Calculated properties

Formula, Symmetry, System, experiment, Functional, Remark, Result
AgPdTh4, No. 97, -, -, DFT (r2SCAN), -, total magnetic moment per atom 0.00 Bohr magnetons per atom
Co4Ge6Mn, No. 121, dilute As impurity, -, DFT (r2SCAN), -, ΔH_sol(As) 0.13 eV; ΔH_sol(As) at saturation 0.44 eV; lattice volume change per dissolved arsenic atom 0.8 Å³; solution enthalpy difference (at saturation minus from the element) 0.31 eV
InN2Y, No. 51, -, -, DFT (r2SCAN), -, density 6.04 g/cm^3; energy above the convex hull of competing phases 109 meV per atom; atomisation energy per atom 4.94 eV atom⁻¹
manganese metagermanate ilmenite, -, (0001) surface, -, r²SCAN+U, -, E_vac − E_VBM 4.53 eV
Ag2Au3Ba, No. 63, -, -, DFT (r2SCAN), -, total magnetic moment per atom 0.00 Bohr magnetons per atom
Ge3Y, No. 221, -, -, DFT (r2SCAN), -, G-modulus 29 GPa; elastic modulus 78 GPa
O4RbScSn, No. 6, -, -, DFT (r2SCAN), -, G-modulus 35 GPa; elastic modulus 90 GPa
GdMg2Cu9, P63/mmc, -, "saturation moment per atom 0.5833 μB (single crystal, in a saturating field, magnetisation isotherm)", DFT (r2SCAN), the magnetic order is undecided, largest local moment 7.07 μB; saturation magnetisation μ_0M_s 0.00 T; absolute value of the spin polarization at EF 0.00 %; FM stabilisation energy against the most favourable competing order -4 meV per magnetic atom
BaLi2Se2, No. 139, -, -, DFT (r2SCAN), -, density 4.41 g/cm^3; energy above the convex hull of competing phases 32 meV per atom
Cd(C5H3O2N2)(N3), No. 14, -, -, DFT (r2SCAN), -, G-modulus 4 GPa; elastic modulus 11 GPa
AlCNSi, No. 156, Fe at an interstitial site (Fe_i), -, "the study of a defect (r²SCAN, against HSE06's band edges)", -, E_f(defect) at EF = (EV + EC)/2 for the most favorable chemical potentials 5.83 eV; interstitial E_f at EF = Eg/2 (elemental chemical potential) 5.74 eV
Ba2Cu(AsO4)2, C2/m, -, -, hybrid DFT (HSE06), -, "calculated smallest direct band-gap energy Eg,dir 4.26 eV; density 4.53 g/cm^3; energy above the convex hull of competing phases -24 meV per atom"
Co4Zn, No. 87, (121) surface, -, RPBE, -, ΔE_H (RPBE) -0.47 eV; ΔE_OH* (RPBE) -0.13 eV; RPBE adsorption energy difference ΔE_H − ΔE_OH -0.34 eV
Ba3O4Sr, No. 221, -, -, r²SCAN0, -, "calculated smallest direct band-gap energy Eg,dir 4.39 eV; density 5.82 g/cm^3; energy above the convex hull of competing phases 37 meV per atom"
AlHfNa4O12PSi2, No. 9, -, -, PBE0, -, "calculated smallest direct band-gap energy Eg,dir 6.79 eV; density 3.74 g/cm^3"
Ca7ZnIn16O32, P-43m, -, -, r²SCANh, -, cell volume per atom 13.9 Å3/atom
CaSe2Sn, No. 123, -, -, DFT (r2SCAN), -, ΔEf -1.37 eV atom⁻¹
NiS4Y5, No. 12, -, -, DFT (r2SCAN), -, G-modulus 50 GPa; elastic modulus 125 GPa
Tm2Sn2O7 (thulium stannate), No. 227, -, -, DFT (r2SCAN), -, density 8.37 g/cm^3; energy above the convex hull of competing phases -32 meV per atom
L12 zirconium trialuminide, -, -, ZrAl3 (I4/mmm): volume 17.28 Å³/atom (diffraction), DFT (r2SCAN), -, cell volume per atom 17.1 Å3/atom
B2C2Mo3Ta, No. 38, (001) surface, -, DFT (r2SCAN), -, r2SCAN-calculated nitrogen adsorption energy ΔE_N -0.05 eV
Sb4SeTe2, No. 166, -, -, DFT (r2SCAN), -, bulk elastic modulus 24 GPa
Be7Mg8Te16Zn, No. 82, -, -, HSEsol, -, calculated energy band gap 2.75 eV
Cl4KMnRb, No. 11, -, -, r²SCAN+U+rVV10, -, ΔEf -1.98 eV atom⁻¹